Q: What does SevenNet-l3i5 (machine-learned potential) give for Fe2CuSe4 (Fd-3m)?
A: The volume is 18.4 Å³/atom.

Q: What does PET-OMat-S (machine-learned potential) give for Ni4Pt3CoSi8 (Pm)?
A: The volume is 13.4 Å³/atom.

Task: estimate the LDA result for zirconium(IV) bromide (ZrBr4) (P2/c) (remark: doubtful: the pseudopotential, basis or grid may have caused an error).
Answer: mean electron effective mass 2.57 m_e

Measurements on InP (F-43m) find a volume of 25.03 Å³/atom (diffraction).
Q: What does PBE+D3(BJ) give for zinc-blende indium monophosphide (F-43m)?
A: The volume is 25.8 Å³/atom.

Experimentally, unstrained Cs2SnI6 (cubic, Fm-3m) has a = 11.628 Å (powder, 298 K, XRD Rietveld refinement).
Task: estimate the PBE result for Cs2SnI6 (Fm-3m) (+2% uniaxial strain along [111]).
Answer: lattice constant a 12.10 Å, density 4.303 g/cm³, mean distance to the nearest neighbour 3.208 Å, shortest distance from Sn to its first shell of neighbours 2.912 Å, longest distance from Sn to its first shell of neighbours 2.912 Å and mean transverse strain -0.412 %

Q: What does LDA give for LaAgO2 (R-3m) (at 2.5 GPa)?
A: The volume is 18.3 Å³/atom.

Q: What does LDA give for HfPtS4 (P2/m) (-4.5% uniaxial strain along [001], other dimensions held)?
A: The hole mass (harmonic mean over directions) is 0.461 m_e, the energy relative to the unstrained cell is 14.63 meV/atom and the uniaxial stress, positive in tension is -5.528 GPa.

Task: estimate the PBE result for Sn2NiCu (P-3m1).
Answer: volume 18.3 Å³/atom

Q: What does r2SCAN give for a 2D form of aluminum chloride oxide (AlOCl) (in the FeOCl lattice)?
A: The computed smallest direct gap is 6.468 eV.

Q: What does PBEsol give for AlNb3C2 (P63/mmc)?
A: The density of states within about 0.4 eV of the Fermi level is 0.286 states/eV per atom, the shear modulus (Hill average) is 146.3 GPa, the Young's modulus (Hill average) is 357.4 GPa, the elastic constant C11 is 408.8 GPa, the elastic constant C12 is 110.1 GPa and the elastic constant C13 is 133.8 GPa.

Task: estimate the LDA result for NbTi3O8 (C2/m) (+2.4% uniaxial strain along [100]) (remark: doubtful).
Answer: density of states within about 0.4 eV of the Fermi level 0.359 states/eV per atom

Task: estimate the PBEsol result for AuNi2 (I4/mmm) (spins ferromagnetic).
Answer: formation energy 0.11 eV/atom

Task: estimate the rev-vdW-DF2 result for CrNb3Ti2N6 (P3m1).
Answer: density of states within about 0.4 eV of the Fermi level 0.435 states/eV per atom, spin polarisation near the Fermi level -0.98 % and largest spin moment on one atom 2.156 μB

Q: What does PBEsol give for Al2Mo3Ti3C4 (P3m1) (10 GPa)?
A: The computed band gap is 0.00 eV.

Task: estimate the PBEsol result for Al2GaAs3 (P3m1).
Answer: mean electron effective mass 0.08 m_e

Q: What does r2SCAN give for InSc4YN6 (C2/m) (remark: doubtful)?
A: The mean electron effective mass is 0.40 m_e.